{"formula": "BaCu2Se2", "sg": "I4/mmm", "xc": "PET-OMat-S (machine-learned potential)", "c11 [GPa]": 102.5, "c12 [GPa]": 25.37, "c13 [GPa]": 37.12, "c33 [GPa]": 95.79, "c44 [GPa]": -35.93}
{"formula": "In2AlGaO6", "sg": "Imm2", "xc": "MACE-MPA-0 (machine-learned potential)", "remark": "without LO-TO splitting", "maximum zone-center phonon frequency (no LO-TO splitting) [cm^-1]": 730}
{"formula": "lead sulphite", "sg": "P21/m", "case": "-1% uniaxial strain along [001]", "measured": "unstrained PbSO3 (P21/m): volume = 14.77 Å³/atom (diffraction)", "xc": "PBEsol", "atomic volume [Å³/atom]": 14.4}
{"formula": "MgZnSi2O6", "sg": "R3", "xc": "MACE-MPA-0+D3(BJ) (machine-learned potential)", "atomic volume [Å³/atom]": 9.0}
{"formula": "InAl3Sb4", "sg": "Amm2", "case": "+2% uniaxial strain along [001]", "xc": "PBE", "distance from Sb to its farthest first-shell neighbor [angstrom]": 2.837, "strain averaged over the two transverse directions [%]": -0.624}
{"formula": "ZrTi2N3", "sg": "P-3m1", "xc": "LDA", "atomic volume [Å³/atom]": 9.9}
{"formula": "diantimony tritelluride", "sg": "R-3m", "case": "+1.5% biaxial strain in the (0001) plane", "measured": "unstrained Sb2Te3 (R-3m): volume = 31.97 Å³/atom (302 K, diffraction)", "xc": "r²SCAN+rVV10", "atomic volume [Å³/atom]": 33.3}
{"formula": "dialuminum trisulfide", "sg": "Cc", "case": "-4.5% biaxial strain in the (001) plane, other dimensions held", "xc": "MACE-MPA-0+D3(BJ) (machine-learned potential)", "strain energy [meV per atom]": 37.38, "mean in-plane normal stress in the tension-positive convention [GPa]": -7.102}